BaNi3 [R-3m]
functional: MACE-MPA-0 (machine-learned potential)
bulk elastic modulus: 68 GPa

Ca3MgZn2N2Sb2 [Pm]
functional: PET-OMat-S (machine-learned potential)
bulk elastic modulus: 44 GPa

Al4Te2SeS [R3m]
functional: PET-OMAD-S+D3(BJ) (machine-learned potential)
bulk elastic modulus: 36 GPa

Nb4Ag [I4/m]
functional: r2SCAN meta-GGA
bulk elastic modulus: 158 GPa

Nb4FeIr3 [I4/mmm]
functional: DFT (PBEsol)
bulk elastic modulus: 266 GPa

W3Nb3Pt2 [Pmm2]
functional: PET-OMat-S (machine-learned potential)
bulk elastic modulus: 239 GPa

Mg3AsCl3 [Pm]
functional: DFT (PBEsol)
bulk elastic modulus: 17 GPa

NbAsO5 [P4/nmm]
functional: DFT (PBEsol)
bulk elastic modulus: 105 GPa

RbMnC3N3 [Fm-3m]
functional: SevenNet-0 (machine-learned potential)
bulk elastic modulus: 59 GPa

CoAl6 [R-3m]
functional: EAM (force field)
bulk elastic modulus: 75 GPa

TiNi7 [P-6m2], fixed VNi7 cell
functional: SevenNet-l3i5 (machine-learned potential)
bulk elastic modulus: 225 GPa

BeZn3S3Se [Cm]
functional: r2SCAN meta-GGA
bulk elastic modulus: 79 GPa

Fr3CuAg2As2 [C2/m]
functional: PET-MAD-S 1.6 (machine-learned potential)
bulk elastic modulus: 22 GPa

Rh7Au [Fm-3m]
functional: DFT-LDA
bulk elastic modulus: 299 GPa

BaHfP2 [R-3m]
functional: r2SCAN meta-GGA
bulk elastic modulus: 77 GPa

CoCu5 [P2/m]
functional: DFT (PBEsol)
bulk elastic modulus: 178 GPa

CuTa2Sb3 [P-4m2]
functional: HSE06 hybrid DFT
bulk elastic modulus: 139 GPa

NbAuGa [P-6m2]
functional: r2SCAN meta-GGA
bulk elastic modulus: 173 GPa

C4H8N2S2 [C2/c]
functional: r2SCAN+rVV10
bulk elastic modulus: 15 GPa

BaLaFeSnO6 [Pc], fixed SrLaFeSnO6 cell
functional: r2SCAN meta-GGA
bulk elastic modulus: 188 GPa

ScTa2Ga4 [I4/mmm], on the lattice of ScV2Ga4
functional: DFT (PBEsol)
bulk elastic modulus: 217 GPa

CsPbI3 [P4/mbm]
functional: r2SCAN meta-GGA
bulk elastic modulus: 16 GPa
measured: CsPbI3 (Pnma): bulk modulus = 14 GPa (powder, synchrotron XRD in a diamond anvil cell)

ScAlSi2 [P-3m1]
functional: DFT (PBEsol)
bulk elastic modulus: 90 GPa

NiWSb2 [P6_3/mmc]
functional: DFT (PBEsol)
bulk elastic modulus: 145 GPa

AgGa4AlSe8 [P-42m]
functional: DFT (PBEsol)
bulk elastic modulus: 39 GPa

MnWN2 [P63/mmc]
functional: DFT (PBEsol)
bulk elastic modulus: 314 GPa

MgPd5Hg2 [I4/mmm]
functional: DFT (PBEsol)
bulk elastic modulus: 149 GPa

HfAgZn2 [Fm-3m]
functional: PET-OMat-S (machine-learned potential)
bulk elastic modulus: 105 GPa

Au2SnSb [Fd-3m]
functional: PET-OMAD-S (machine-learned potential)
bulk elastic modulus: 90 GPa

K3WO4F [P-43m]
functional: PET-OMat-S (machine-learned potential)
bulk elastic modulus: 26 GPa

MgSbTe2Br [C2/m]
functional: r2SCAN meta-GGA
bulk elastic modulus: 22 GPa

RhNiAgAl3 [Amm2]
functional: MACE-MPA-0 (machine-learned potential)
bulk elastic modulus: 147 GPa